compound & symmetry & system & method & remark & result & experiment \\
\hline
AgAsO3 & R-3 & - & HSE06 & - & average volume per atom 12.0 Å3/atom & AgAsO3 (Pca21): volume = 13.57 Å³/atom (diffraction) \\
Cs2GeS3 & C2/m & - & PET-MAD-S 1.6 (machine-learned potential) & - & Debye temperature (elastic) 152.7 K & - \\
ordered Ga$_{0.25}$Al$_{0.75}$P$_{0.75}$As$_{0.25}$ & R3m & - & B3PW91 & - & computed smallest valence-to-conduction band gap at the same k-point 3.066 eV & - \\
Ta$_5$Pt & C2/m & - & SevenNet-0 (machine-learned potential) & - & enthalpy of formation -0.28 eV per atom & - \\
ordered Nb$_{0.5}$Ta$_{0.5}$Al & Cmmm & - & LDA & - & DOS within ~0.2 eV of E$_F$ 0.441 states/eV per atom & - \\
MgSbS$_2$I & C2/m & - & PET-OMat-S (machine-learned potential) & - & Debye temperature (elastic) 232.6 K & - \\
Ti$_3$Ni & P4/mmm & - & PBEsol & doubtful & total EPC strength λ 0.540 & - \\
Li$_2$CdGeSe$_2$Te$_2$ & C2 & - & AM05 & - & average volume per atom 27.4 Å3/atom & - \\
SrCa$_2$P$_2$ & P$\bar{3}$m1 & - & rMGGAC & doubtful: the run may have ended in a false, metastable or unconverged electronic or spin state & computed smallest valence-to-conduction band gap at the same k-point 2.467 eV & - \\
SrAg$_2$AlGe & Imm2 & - & r²SCAN & without LO-TO splitting & highest phonon wavenumber at q = 0 (without LO–TO splitting) 267 cm^-1 & - \\
Pd2CuZn & P4mm & - & PBEsol & - & basal-plane resistivity scaling figure of merit (ρ$_{0λ}$) 9.192 10⁻¹⁶ Ω m²; ρλ figure of merit for c-axis transport 11.60 10⁻¹⁶ Ω m² & - \\
TaRhNi & P6$_3$/mmc & - & LDA & - & average volume per atom 13.4 Å3/atom & - \\
TiTaGe2 & Pmmm & - & HISS & - & DOS within ~0.2 eV of E$_F$ 0.387 states/eV per atom; average Fermi velocity 6.542 10⁵ m/s & - \\
Hf2ZnN & R-3m & +2.4% biaxial strain in the (0001) plane & r²SCAN+D3(BJ)-ATM & - & average volume per atom 15.7 Å3/atom & - \\
W$_2$IrPt & I4/mmm & - & PET-OMat-S (machine-learned potential) & - & minimum optical phonon frequency ω$_{min}$ at the Γ point (imaginary modes negative) 104.2 cm^-1 & - \\
NiWF$_6$ & R$\bar{3}$ & - & PBEsol & - & computed electronic band gap 0.00 eV & - \\